Benchmark for CoFe (Pm-3m)

### Volume
| source | value | notes |
|---|---|---|
| measured | 11.66 Å³/atom | diffraction |
| revPBE | 11.82 Å³/atom | calculated |
| DFT (r2SCAN) | 11.43 Å³/atom | calculated |
| LAK | 12.06 Å³/atom | calculated |
| WC | 11.11 Å³/atom | calculated |
| DFT (LDA) | 10.55 Å³/atom | calculated |
| AM05 | 10.89 Å³/atom | calculated |
| DFT (PBE) | 11.56 Å³/atom | calculated |
| DFT (PBEsol) | 10.94 Å³/atom | calculated |
| SevenNet-0 (machine-learned potential) | 11.53 Å³/atom | calculated |
| SCAN | 11.24 Å³/atom | calculated |
| MEAM (force field) | 11.68 Å³/atom | calculated |
| MACE-MPA-0 (machine-learned potential) | 11.66 Å³/atom | calculated |
| EAM (force field) | 11.37 Å³/atom | calculated |
| PET-OMat-S (machine-learned potential) | 11.48 Å³/atom | calculated |

### Net moment
| source | value | notes |
|---|---|---|
| measured | 2.4 μB | saturation moment per atom, nearly complete atomic order |
| PBEsol+SOC | 2.211 μB/atom | calculated |
| BLYP | 2.214 μB/atom | calculated |
| LDA (VWN) | 2.172 μB/atom | calculated |
| RPBE | 2.274 μB/atom | calculated |
| TM | 2.277 μB/atom | calculated |
| revPBE | 2.193 μB/atom | calculated |
| PW91 | 2.191 μB/atom | calculated |
| LAK | 2.423 μB/atom | calculated |
| DFT (PBEsol) | 2.212 μB/atom | calculated |
| DFT (LDA) | 2.151 μB/atom | calculated |
| DFT (r2SCAN) | 2.41 μB/atom | calculated |
| hybrid DFT (HSE06) | 2.482 μB/atom | calculated |
| SCAN | 2.404 μB/atom | calculated |
| DFT (PBE) | 2.221 μB/atom | calculated |

### Density
| source | value | notes |
|---|---|---|
| measured | 8.2 g/cm³ | wairauite |
| measured | 8.23 g/cm³ | wairauite, calculated from X-ray cell |
| DFT (PBEsol) | 8.707 g/cm³ | calculated |
| DFT (LDA) | 9.021 g/cm³ | calculated |

### Lattice constant a
| source | value | notes |
|---|---|---|
| measured | 2.857 Å | diffraction |
| measured | 2.85 Å | B2, 298 K |
| measured | 2.86 Å | wairauite |
| measured | 2.856 Å | - |
| DFT (PBEsol) | 2.797 Å | calculated |
| DFT (LDA) | 2.763 Å | calculated |

### Bulk modulus
| source | value | notes |
|---|---|---|
| measured | 188 GPa | 300 K |
| EAM (force field) | 187.9 GPa | calculated |
| MACE-MPA-0 (machine-learned potential) | 212.2 GPa | calculated |
| AM05 | 227.6 GPa | calculated |
| SevenNet-l3i5 (machine-learned potential) | 67.48 GPa | calculated |
| DFT (PBE) | 192.1 GPa | calculated |
| DFT (PBEsol) | 216.7 GPa | calculated |
| PET-OMat-S (machine-learned potential) | 178.5 GPa | calculated |
| DFT (r2SCAN) | 196.8 GPa | calculated |